We ran GW (G₀W₀@PBE) on SrTiO3 [Amm2] and found that its calculated smallest direct gap is 3.986 eV. When SrTiO3 (perovskite, Pm-3m) is measured, the smallest direct gap is 3.75 eV (ellipsometry).